Compound & Symmetry & Case & Method & Remark & Result & lab value \\
\hline
BaTe$_{2}$(101) slab & I4/mcm, No. 140 & - & r²SCAN & - & γ$_{surf}$ 0.39 J m-2 & - \\
Sc$_{4}$AsS$_{3}$ & R-3m, No. 166 & - & r²SCAN+rVV10 & - & bulk modulus K 103 GPa & - \\
BeAl$_{2}$SiN$_{4}$ & Pc, No. 7 & - & HSE06 & - & calculated minimum vertical gap between the valence and conduction bands 6.52 eV & - \\
Ba5Ga6O14 & Cmc21 & - & r²SCAN+rVV10 & - & net spin moment 0.00 μ_B/atom & - \\
Ga$_{2}$TeS$_{2}$ & I4$_{1}$md, No. 109 & - & r²SCAN+rVV10 & - & E$_{f}$ -0.69 eV/atom & - \\
BaDy$_{2}$NiO$_{5}$ & Immm, No. 71 & - & r²SCAN+U & - & bulk modulus K 148 GPa & - \\
CaHg8 & I4/mmm & - & derived from VASP (r²SCAN) and from the RPA on formation and cohesion (on r²SCAN's orbitals) & - & absolute difference between the RPA and DFT formation energies 0.018 eV/atom & - \\
TaMnIr2 & P4/mmm & - & r²SCAN & - & cell volume per atom 14.8 Å³/atom & - \\
La$_{2}$Ir$_{5}$B$_{4}$(011) slab & Fmmm, No. 69 & - & r²SCAN & - & γ$_{surf}$ 1.83 J m-2 & - \\
Ir3Zn2Si & Cmmm & (100) surface & r²SCAN & - & γ$_{surf}$ 1.98 J m-2 & - \\
LiCaPO4 & P61 & - & HSE06 & - & calculated minimum vertical gap between the valence and conduction bands 7.26 eV & - \\
Ta$_{3}$SiC & Cmcm, No. 63 & - & r²SCAN & - & density 13.67 g/cm³; energy above the convex hull of competing phases 12 meV atom⁻¹; cohesive energy E$_{c}$ 7.91 eV/atom; density of states at the Fermi level 0.40 per eV per atom & - \\
SrZrN$_{2}$ & R-3m, No. 166 & - & r²SCAN & - & density 5.89 g/cm³; energy above the convex hull of competing phases -85 meV atom⁻¹; cohesive energy E$_{c}$ 5.83 eV/atom & - \\
Sc5ZrCo4 & P4/mmm & - & r²SCAN+DMFT at 600 K with a fixed double counting, paramagnetic & - & paramagnetic DMFT band gap 0.0 eV; DFT+DMFT mass enhancement factor 1.20; linear specific-heat coefficient γ (DMFT, per f.u.) 27.3 mJ/(mol K²); maximum DMFT instantaneous local moment √⟨m_z²⟩ 1.39 Bohr magnetons; maximum persistent local moment μ$_{loc}$ (one Cartesian component, paramagnetic DMFT) 0.30 Bohr magnetons & - \\
K$_{2}$Ni$_{3}$F$_{8}$ & P2$_{1}$/c, No. 14 & - & r²SCAN+U & not an altermagnet & current spin polarization along the optimal direction 0.00 %; largest altermagnetic band splitting 0.00 eV; avg. altermagnetic splitting ΔE$_{avg}$ 0.000 eV & - \\
C$_{3}$H$_{9}$O$_{3}$NS & P2$_{1}$2$_{1}$2$_{1}$, No. 19 & - & r²SCAN+D4 & - & cell volume per atom 8.3 Å³/atom & volume 8.73 Å³/atom (295 K, diffraction) \\
ScMnGe & P-62m, No. 189 & - & r²SCAN & - & energy of the FM state above the lowest magnetic order (collinear or noncollinear) 54 meV per magnetic atom & - \\
alpha′-Ga$_{2}$S$_{3}$ & Cc, No. 9 & - & HSEsol & - & net spin moment 0.00 μ_B/atom & - \\
antiperovskite Ca$_{3}$BiN & Pm-3m, No. 221 & - & r²SCAN & - & shear modulus μ 52 GPa; Young modulus 120 GPa & - \\
Nd$_{2}$PdAu$_{2}$ & C2/m, No. 12 & - & r²SCAN & - & cell volume per atom 23.6 Å³/atom & - \\
Ag$_{2}$Zn(CO$_{3}$)$_{2}$ & R-3, No. 148 & - & r²SCAN+rVV10 & - & density 5.56 g/cm³; energy above the convex hull of competing phases 37 meV atom⁻¹; cohesive energy E$_{c}$ 4.86 eV/atom & - \\
Fe$_{2}$Co$_{13}$ & P-1, No. 2 & - & r²SCAN & - & cell volume per atom 10.9 Å³/atom & - \\
Y4SiS3 & I4/mmm & - & r²SCAN & - & shear modulus μ 59 GPa; Young modulus 145 GPa & - \\
NiAs-type ScTe & - & - & r²SCAN & - & density 5.58 g/cm³; energy above the convex hull of competing phases -12 meV atom⁻¹; cohesive energy E$_{c}$ 4.49 eV/atom; density of states at the Fermi level 0.69 per eV per atom & density 5.65 g/cm³ (hexagonal, 298 K) \\